magnesium molybdenum nitride (MgMoN2) [P6_3/mmc], ε_[11-20] = +1%, uniaxial / LDA / volume 9.4 Å³/atom; vs measured: unstrained MgMoN2 (P63/mmc): volume 9.68 Å³/atom (298 K, diffraction)
NbIrCo2 intermetallic [Amm2] / SevenNet-0 (machine-learned potential) / volume 13.2 Å³/atom
strontium copper chromium sulfide (SrCuCrS3) [P2_1/m], parallel magnetic moments / vdW-DF2 / volume 20.7 Å³/atom
hexagonal ε-NbN, external pressure of 3 GPa / r²SCAN / volume 10.7 Å³/atom; vs measured: NbN (Fm-3m) at ambient pressure: volume 10.57 Å³/atom (diffraction)
barium cobalt oxide (BaCoO2) [Cmme] / rigid-ion Morse (force field) / volume 15.2 Å³/atom; vs measured: BaCoO2 (P3121): volume 16.62 Å³/atom (diffraction)
Cu4Ge2TeSSe4 [Cm], -1% biaxial strain in the (010) plane / HSE / volume 21.9 Å³/atom
RhSn2 [Fm-3m] / vdW-DF3-opt2 / volume 21.4 Å³/atom; vs measured: RhSn2 (I4/mcm): volume 19.25 Å³/atom (diffraction)
HCl [Fm-3m], external pressure of 1.5 GPa / r2SCAN+rVV10 / volume 11.1 Å³/atom; vs measured: HCl (Cmc21) at ambient pressure: volume 19.77 Å³/atom (diffraction)
TiZrAl4 [F-43m] / GGA-PBEsol / volume 16.6 Å³/atom
lanthanum yttrium scandium oxide (La2YScO6) [P2_1/c], -0.8% (001) biaxial strain / HSE / volume 14.1 Å³/atom
Li2Tl2SiS6 [Cc] / HSE / volume 23.0 Å³/atom
cesium rubidium palladium selenide (CsRbPdSe2) [C2/m], C2/m atomic arrangement with 36% mixed pairs / r²SCAN / volume 31.1 Å³/atom
Hf2Pt2Co2ZnGa [P-4m2], external pressure of 4.5 GPa / r²SCAN (remark: doubtful) / volume 14.8 Å³/atom
NiTaMo4 intermetallic [Cmmm] / r²SCAN / volume 15.4 Å³/atom
β-cristobalite SiO2 [I-42d], -2.4% biaxial strain in the (100) plane / LDA / volume 12.4 Å³/atom; vs measured: unstrained SiO2 (P3221): volume 12.56 Å³/atom (diffraction)
In8As3Sb5 [C222], ε_[100] = -1.6%, uniaxial / GGA-PBEsol / volume 24.9 Å³/atom